Simulation summary

orthorhombic Al2 Cu3 Zn1 in Immm
functional: PBEsol
energy of formation: -0.2 eV/atom

tetragonal Al1 In1 Na2 Se4 in I4̄
functional: r²SCAN
bulk modulus: 29 GPa

tetragonal Pb8 S3 Se4 Te1 in P4/mmm
functional: r²SCAN
lattice constant a: 4.356 Å
lattice constant c: 24.61 Å
density: 7.814 g/cm³
mean distance to the nearest neighbour: 3.026 Å

monoclinic Mg1 Pb2 S6 Sn3 in C2/m
functional: r²SCAN
hole mass (harmonic mean over directions): 0.169 m_e

monoclinic Al3 As4 In3 P2 in Cm, under 2 GPa pressure
functional: GW (G0W0@r²SCAN)
theoretical smallest direct gap: 1.864 eV

Au2Ga2C3 in R3m
functional: PET-MAD-S 1.6 (machine-learned potential)
energy of formation: 1.1 eV/atom

YAuGa in C2/m
functional: r²SCAN
mean distance from the Au site to its 10 nearest neighbours: 2.981 Å

hexagonal Co1 Ge1 Y1 in P6₃/mmc
functional: LDA
energy of formation: -0.7 eV/atom

orthorhombic Au1 Co2 Lu2 Mg3 Y1 in Amm2
functional: PET-OMat-S (machine-learned potential)
bulk modulus: 70 GPa

monoclinic P3 S2 Se4 Zr6 in C2/m
functional: r²SCAN+D3(BJ)
density of states within about 0.4 eV of the Fermi level: 0.313 states/eV per atom

La2Co4GeSb3 in P-4m2
functional: revTPSS
density of states within about 0.2 eV of the Fermi level: 0.715 states/eV per atom
spin polarisation near the Fermi level: -5.84 %
largest spin moment on one atom: 0.904 μB

monoclinic As1 Au1 Se2 Y4 in P2/m
functional: r²SCAN
volume: 25 Å³/atom

monoclinic Bi₂WO₆ (bismuth tungstate) in C2/m
functional: M06
theoretical band gap: 3.7 eV

TiSn2PtSe8 in Cm
functional: LDA
theoretical band gap: 0.0 eV

L10 NiFe, +3% strain along the [100] axis, no transverse cell relaxation
functional: PBEsol
remark: not the ground state
net moment: 0.0 μB/atom
expt.: unstrained NiFe (alloy, Fm-3m): saturation moment per atom = 1.64 μB (magnetic induction)

Ca2FeRu3Si2P2 in Iba2
functional: mBEEF
density of states within about 0.4 eV of the Fermi level: 0.490 states/eV per atom